Calculated properties

Within r2SCAN+U, SrMnGa<sub>2</sub>O<sub>6</sub> in C2/c (remark: the magnetic order is undecided) is found to have a largest atomic magnetic moment of 2.65 μ_B, a saturation magnetization of 0.00 T and a magnetic energy difference ΔE = E<sub>other</sub> − E<sub>FM</sub> (lowest-energy other order) of 0.0 meV per magnetic atom.

Mg<sub>2</sub>Zn<sub>2</sub>SiN<sub>4</sub> in Pbca (nonmagnetic calculation) was studied in r²SCAN, where its density ρ equals 4.13 g cm⁻³ and its atomisation energy per atom equals 4.11 eV per atom.

Ba<sub>5</sub>Pa<sub>3</sub>Te<sub>12</sub> in P-62m was studied in r2SCAN+rVV10 (remark: the magnetic order is undecided), where its net magnetic moment μ equals 0.05 μ_B/atom.

Within HSE06, BeWN2 in R3m is found to have a calculated minimum direct band gap of 2.04 eV.

Within r²SCAN, TiIn<sub>2</sub>Sn in Pbam is found to have a density ρ of 7.31 g cm⁻³, an E<sub>compound</sub> − E<sub>competing</sub> phases of 24 meV atom⁻¹, an atomisation energy per atom of 3.37 eV per atom and a D(E<sub>F</sub>) of 0.42 per eV per atom.

Co<sub>4</sub>Fe<sub>8</sub>V<sub>3</sub>O<sub>18</sub>(PO<sub>4</sub>)<sub>3</sub> in C2 was studied in r2SCAN+U, where its density ρ equals 4.19 g cm⁻³ and its E<sub>compound</sub> − E<sub>competing</sub> phases equals 36 meV atom⁻¹.

Within r2SCAN+rVV10, NbCo<sub>2</sub>CdP<sub>3</sub> in Amm2 is found to have a density ρ of 6.92 g cm⁻³, an E<sub>compound</sub> − E<sub>competing</sub> phases of 53 meV atom⁻¹, an atomisation energy per atom of 4.68 eV per atom and a D(E<sub>F</sub>) of 0.29 per eV per atom.

RaRhCuH<sub>6</sub> in P2<sub>1</sub>/c was studied in r2SCAN+rVV10, where its volume equals 10.9 Å^3/atom.

The (210) facet of zinc orthosilicate-III was studied in GGA-PBEsol, where its VBM depth below vacuum equals 7.13 eV.

Within r²SCAN, Y4MnFe3O12 in P21/c is found to have a max. AM spin splitting of 0.47 eV, an average altermagnetic spin splitting of 0.183 eV and an altermagnetic (AM) stabilisation energy ΔE = min(E<sub>non</sub>-AM) − min(E<sub>AM</sub>) of 12.4 meV per magnetic atom.

FeVO4 in Cc was studied in r2SCAN+U, where its magnetic energy difference ΔE = E<sub>other</sub> − E<sub>FM</sub> (lowest-energy other order) equals -110 meV per magnetic atom.

Experiment gives RuS2 (Pa-3) a formation enthalpy of -48.1 kcal/mol (298 K). ruthenium disulphide in Pnnm was studied in r²SCAN, where its ΔH<sub>f</sub> equals -0.67 eV per atom.

NbCoB in P-62m (double counting: fixed, kelvin: 600) was studied in r2SCAN+DMFT at 600 K with a fixed double counting, where its spectral weight on magnetic ions normalised to the total at the poorer edge of the DMFT energy gap, assigned 0 if there is no gap or a broad band sets it equals 0.00 %.

When PbCrO4 (P21/c) is measured, the bulk modulus is 57 GPa (powder, 295 K, X-ray diffraction in a diamond cell). PbCrO4 in P21/c was studied in r2SCAN+rVV10, where its bulk modulus B<sub>0</sub> equals 44 GPa.

Mn<sub>3</sub>FePt<sub>2</sub> in Cmmm was studied in r²SCAN, where its calculated E<sub>g</sub> equals 0.00 eV.

La<sub>2</sub>NI<sub>3</sub> in Cmme was studied in HSE06, where its calculated minimum direct band gap equals 2.52 eV.

Ni3Pd5Se in Amm2 was studied in r²SCAN (remark: the magnetic order is undecided), where its largest atomic magnetic moment equals 1.05 μ_B, its saturation magnetization equals 0.00 T, its magnitude of the spin polarization at the Fermi level equals 0.00 % and its magnetic energy difference ΔE = E<sub>other</sub> − E<sub>FM</sub> (lowest-energy other order) equals -4 meV per magnetic atom.

rutile-type silicon dioxide was studied in derived from diffusion Monte Carlo on cohesion (with LDA's fixed nodes) and from the RPA on formation and cohesion (on r2SCAN's orbitals), where its cohesive energy missed by the RPA equals 0.30 eV per atom.

(NO<sub>2</sub>)<sub>2</sub>Zr<sub>4</sub>(NO<sub>3</sub>)(PO<sub>4</sub>)<sub>2</sub>(OH)F<sub>10</sub> in P1 was studied in HSE06, where its calculated minimum direct band gap equals 4.18 eV and its calculated band gap including spin-orbit coupling equals 4.17 eV.

Ga<sub>4</sub>Si in I4<sub>1</sub>/a was studied in r²SCAN, where its net magnetic moment μ equals 0.00 μ_B/atom.

Within the learned potential PET-MAD, at its own relaxed structure and not DFT's, Y<sub>2</sub>WN<sub>4</sub> in Pnma is found to have a volume V after geometry optimisation with a machine-learned force field of 15.42 Å^3/atom, a MLIP formation energy (MLIP-relaxed structures) of -1.518 eV per atom and a ΔE<sub>MLIP</sub> vs. competing phases (all phases MLIP-relaxed) of -76 meV atom⁻¹.

Within r2SCAN+rVV10, HgGa<sub>2</sub>S<sub>2</sub> in P3m1 is found to have a density ρ of 5.78 g cm⁻³, an E<sub>compound</sub> − E<sub>competing</sub> phases of 251 meV atom⁻¹ and an atomisation energy per atom of 2.96 eV per atom.

Within r²SCAN, Ca2Gd2O5 in C2/m is found to have a largest atomic magnetic moment of 6.84 μ_B, a saturation magnetization of 0.00 T and a magnetic energy difference ΔE = E<sub>other</sub> − E<sub>FM</sub> (lowest-energy other order) of -4 meV per magnetic atom.

Within r²SCAN, HfZr<sub>4</sub>C<sub>4</sub> in P2/c is found to have a net magnetic moment μ of 0.00 μ_B/atom.